Simulation summary

[HSE06] Ca3Se4Sn, (110)-oriented film, about 12 Å thick ({100} on the underlying cubic axes), with Zn for the outermost Ca (remark: doubtful: the k-points may have missed a band edge, or a crossing of bands): theoretical bandgap energy = 0.5 eV
[PBEsol] Lu2SiO5 (space group P21/c): cell length a = 9.035 angstrom, b-axis length = 6.610 angstrom, cell length c = 6.603 angstrom, interaxial angle β in the conventional cell = 101.0 °; vs lab value: a = 8.987, b = 6.706, c = 6.595 Å (X-ray diffraction, on the paper's own axes)